hybrid DFT (HSE06) run on CaAl4S7 (space group Pmn21) finished: calculated lowest direct bandgap = 4.53 eV, calculated Eg (with SOC) = 4.51 eV
hybrid DFT (HSE06) run on Ba4AsTe2Cl (space group P2/m) finished: calculated lowest direct bandgap = 1.24 eV, calculated Eg (with SOC) = 1.09 eV, calculated direct gap Eg,dir with spin-orbit coupling included = 1.09 eV
hybrid DFT (HSE06) run on C6H14CuN2O6 (space group P21, monoclinic) finished: calculated lowest direct bandgap = 3.95 eV
hybrid DFT (HSE06) run on RbRe3Br10 (space group C2/m, monoclinic) finished: calculated lowest direct bandgap = 1.54 eV, calculated Eg (with SOC) = 1.51 eV, calculated direct gap Eg,dir with spin-orbit coupling included = 1.52 eV
hybrid DFT (HSE06) run on Sc4OsCl4 (space group C2/c, monoclinic) finished: calculated lowest direct bandgap = 1.46 eV, calculated Eg (with SOC) = 1.30 eV, calculated direct gap Eg,dir with spin-orbit coupling included = 1.34 eV
hybrid DFT (HSE06) run on Sr3AgBiO6 (space group R-3c, rhombohedral) finished: calculated lowest direct bandgap = 2.79 eV, calculated Eg (with SOC) = 2.57 eV, calculated direct gap Eg,dir with spin-orbit coupling included = 2.77 eV
hybrid DFT (HSE06) run on Cs3Pb2SnCl9 (space group P-3m1, trigonal) finished: calculated lowest direct bandgap = 2.09 eV, calculated Eg (with SOC) = 1.07 eV, calculated direct gap Eg,dir with spin-orbit coupling included = 1.07 eV
hybrid DFT (HSE06) run on Rb3BeF5 (space group I4/mcm, tetragonal) finished: calculated lowest direct bandgap = 8.20 eV, calculated Eg (with SOC) = 8.19 eV
hybrid DFT (HSE06) run on Ba2CuSi2O7 (space group C2/c) finished: calculated lowest direct bandgap = 3.97 eV
hybrid DFT (HSE06) run on Lu4Zr3O12 (space group P1, triclinic) finished: calculated lowest direct bandgap = 6.07 eV, calculated Eg (with SOC) = 5.94 eV, calculated direct gap Eg,dir with spin-orbit coupling included = 6.05 eV
hybrid DFT (HSE06) run on cubic ZnIn2S4 (space group Fd-3m, cubic) finished: calculated lowest direct bandgap = 2.48 eV, calculated Eg (with SOC) = 2.36 eV; vs observed: band gap = 2.0 eV (powder, UV-vis absorption edge); ZnIn2S4 (hexagonal, P63mc): band gap = 2.4 eV (powder, UV-vis diffuse reflectance)
hybrid DFT (HSE06) run on BaCuF4 (space group I4/mcm, tetragonal) finished: calculated lowest direct bandgap = 5.53 eV
hybrid DFT (HSE06) run on RbCuCo2Br8 (space group P-3, trigonal) finished: calculated lowest direct bandgap = 0.57 eV
hybrid DFT (HSE06) run on C16H32CoN2O16P4 (space group P-1, triclinic) finished: calculated lowest direct bandgap = 4.91 eV
hybrid DFT (HSE06) run on VN3S2Cl2 (space group P-1) finished: calculated lowest direct bandgap = 1.68 eV, calculated Eg (with SOC) = 1.57 eV
hybrid DFT (HSE06) run on NH4AuWSe4 (space group I-4) finished: calculated lowest direct bandgap = 2.09 eV, calculated Eg (with SOC) = 1.64 eV, calculated direct gap Eg,dir with spin-orbit coupling included = 2.04 eV